Simulation summary

compound	symmetry	case	measured	method	result
hexagonal Ta3In	P63/mmc	-	-	mBEEF	DOS within ~0.2 eV of E_F 1.178 states/eV per atom
SiBr4	I-42m	-	-	HSE06+D3	calculated direct band gap 5.748 eV
Mg3AgAl3Ge2	P-62m	-	-	PET-MAD-S 1.6 (machine-learned potential)	Hill shear modulus 30.32 GPa; VRH Young's modulus 79.30 GPa; C11 106.2 GPa; C12 54.11 GPa; C13 41.35 GPa; C33 132.7 GPa
La8AgAuAl2	I4/mmm	+4.5% shear strain between [100] and [001]	-	hybrid DFT (HSE06)	calculated band gap 0.00 eV
rhombohedral Sc2SnSb	R-3m	-	-	DFT (r2SCAN)	lowest optical phonon frequency at Γ (imaginary shown as negative) 108.1 1/cm
trigonal GaIn2Sb3	P3m1	-	-	PET-OMAD-S (machine-learned potential)	C44 19.48 GPa; Poisson's ratio (Voigt–Reuss–Hill average) 0.285; empirical Vickers hardness estimate 3.282 GPa; longitudinal wave velocity of the polycrystalline aggregate 3.578 km/s; transverse elastic wave velocity in the polycrystal 1.961 km/s; θ_D^el 203.9 K
trigonal Ga2AlPSb2	P3m1	+1.5% strain along the [1-100] axis, no transverse cell relaxation	-	DFT (LDA)	DOS within ~0.2 eV of E_F 0.051 states/eV per atom
kesterite Cu2ZnSnS4	-	+2.4% biaxial strain parallel to (001)	unstrained Cu2ZnSnS4 (I-4): volume 20.02 Å³/atom (293 K, diffraction)	r2SCAN+SOC	V/N 20.2 A^3/atom
trigonal TiMo3Ga2C2	P3m1	-	-	r2SCAN+SOC	ΔH_f -0.38 eV/atom
rhombohedral NaScBi2O6	R3	-3% biaxial strain parallel to (0001)	-	DFT (r2SCAN)	elastic strain energy 17.64 meV/atom; mean in-plane stress (negative in compression) -6.774 GPa
rhombohedral InGa3Te2Se2	R3m	+1% (0001) biaxial strain, out-of-plane dimension fixed	-	HSE06+D3(BJ)	lowest optical phonon frequency at Γ (imaginary shown as negative) 22.76 1/cm
VHfCN	I41md	-	-	DFT (r2SCAN)	V/N 10.6 A^3/atom